* Fe3Al2Si3 in P-1: DFT-PBEsol computed widest gap in the density of states around E_F 0.227 eV, computed E_LUMO − E_HOMO 0.227 eV [measured: band gap = 0.18 eV (polycrystal, Arrhenius plot of resistivity)]
* tetragonal CuInGa4Se8 in P-42m, neutral interstitial H atom, 28-atom simulation cell: DFT-HSE06 computed widest gap in the density of states around E_F 1.158 eV, computed E_LUMO − E_HOMO 0.000 eV
* monoclinic CsKMgPb in P2_1/m, Rb replacing Cs, 25% Rb doping: DFT-r2SCAN computed widest gap in the density of states around E_F 0.293 eV, computed E_LUMO − E_HOMO 0.293 eV
* α-As2Te3 in C2/m, Al substituting for As (3-fold site), 1 in 12: r2SCAN+D3(BJ) computed widest gap in the density of states around E_F 0.629 eV, computed E_LUMO − E_HOMO 0.629 eV [measured: undoped As2Te3 (monoclinic, C2/m): band gap = 1.0 eV (0 K)]